First-principles data

We ran BLYP on LuLaCa4Ge2N2 in P4/mmm ((1+1) SL) and found that its volume is 22.9 Å³ per atom.
We ran DFT-PBEsol on Al2ZnCoSc4 in R-3m and found that its volume is 17.7 Å³ per atom.
We ran DFT-PBEsol on Fe2Pd4CuAg in P4/mmm (2 + 2 superlattice) and found that its volume is 13.8 Å³ per atom.
When Al2YLaO6 in P4/mmm ((1+1) SL) is calculated with rSCAN, the volume is 10.4 Å³ per atom.
We ran DFT (r2SCAN) on MgZnPd6Cu4 in P-3m1 (1 + 1 superlattice) and found that its volume is 13.7 Å³ per atom.
When CdTlAu2Sc4 in P4/mmm ((2+2) SL) is calculated with SevenNet-l3i5 (machine-learned potential), the volume is 21.7 Å³ per atom.
We ran DFT (r2SCAN) on Ga3Al3Pt2Co4 in Pmmm ((1+1) SL) and found that its volume is 12.5 Å³ per atom.
We ran TPSS on AuPd in Pm-3m ((1+1) SL) and found that its volume is 16.2 Å³ per atom.
We ran PET-OMat-S (machine-learned potential) on SrCaPd2Ga in C2 (1 + 1 superlattice) and found that its volume is 23.5 Å³ per atom.
We ran DFT-PBEsol on Cu5RhMo2 in Amm2 and found that its volume is 12.8 Å³ per atom.
We ran PET-MAD-S 1.6+D3(BJ) (machine-learned potential) on ZnCdCa2Se2S2 in Pmm2 ((1+1) SL) and found that its volume is 27.8 Å³ per atom.
When AlGaNi2CoFeTi2 in Pmm2 ((1+1) SL) is calculated with SevenNet-0 (machine-learned potential), the volume is 12.5 Å³ per atom.
We ran DFT (r2SCAN) on PtZrSi2 in Cmcm and found that its volume is 16.4 Å³ per atom.
We ran DFT-PBEsol on AlCuNiHf in P-3m1 and found that its volume is 14.4 Å³ per atom.
We ran DFT (r2SCAN) on AlTiB4 in P6/mmm ((1+1) SL) and found that its volume is 8.5 Å³ per atom.
We ran DFT (LDA) on NbSeSH in R3m ((1+1) SL) and found that its volume is 14.8 Å³ per atom.
We ran SevenNet-l3i5 (machine-learned potential) on Nb5Mn in Cmmm and found that its volume is 17.2 Å³ per atom.
When LiLaSrSTe2 in Cmcm is calculated with PET-OMat-S (machine-learned potential), the volume is 29.7 Å³ per atom.
We ran DFT-PBEsol on Pb2SeS in P4/mmm ((1+1) SL) and found that its volume is 27.1 Å³ per atom.
We ran DFT-PBEsol on hexagonal CdS and found that its volume is 24.8 Å³ per atom. As measured, it has a volume of 25.12 Å³/atom (diffraction).
When Zn2Mg2SSe3 in P-421m ((2+2) SL) is calculated with DFT-PBEsol, the volume is 23.3 Å³ per atom.
We ran DFT (r2SCAN) on TiCu4GeSe3S3 in Cm ((1+1) SL) and found that its volume is 19.9 Å³ per atom.
When Al2Pd2LaAg in P-3m1 is calculated with SevenNet-l3i5 (machine-learned potential), the volume is 19.7 Å³ per atom.
We ran MACE-MPA-0 (machine-learned potential) on Na4SiGeO6 in Cm (2 + 2 superlattice) and found that its volume is 13.9 Å³ per atom.